{"formula": "Cu2GaAlS4", "sg": "I-42m", "xc": "r²SCAN", "remark": "without LO-TO splitting", "maximum zone-center phonon frequency (no LO-TO splitting) [cm^-1]": 447}
{"formula": "La2ZrN2Te2", "sg": "I4/mmm", "xc": "r²SCAN", "remark": "has imaginary modes; without LO-TO splitting", "maximum zone-center phonon frequency (no LO-TO splitting) [cm^-1]": 476}
{"formula": "6R-PbI2", "xc": "r2SCAN+rVV10", "remark": "without LO-TO splitting", "maximum zone-center phonon frequency (no LO-TO splitting) [cm^-1]": 114, "measured": "PbI2 (P-3m1): highest zone-centre phonon 93.97 cm⁻¹ (film, Raman spectroscopy)"}
{"formula": "Sr4Nb2O9", "sg": "P63/m", "xc": "r²SCAN", "remark": "without LO-TO splitting", "maximum zone-center phonon frequency (no LO-TO splitting) [cm^-1]": 803}
{"formula": "PtSe2F", "sg": "P-1", "xc": "r2SCAN+rVV10", "remark": "without LO-TO splitting", "maximum zone-center phonon frequency (no LO-TO splitting) [cm^-1]": 475}
{"formula": "ZnBeSi2N4", "sg": "I-4", "xc": "r²SCAN", "remark": "without LO-TO splitting", "maximum zone-center phonon frequency (no LO-TO splitting) [cm^-1]": 895}
{"formula": "BaPr2MnS5", "sg": "I4/mcm", "xc": "r²SCAN", "remark": "without LO-TO splitting", "maximum zone-center phonon frequency (no LO-TO splitting) [cm^-1]": 384}
{"formula": "BiAlO3", "sg": "Pnma", "xc": "r²SCAN", "remark": "has imaginary modes; without LO-TO splitting", "maximum zone-center phonon frequency (no LO-TO splitting) [cm^-1]": 715}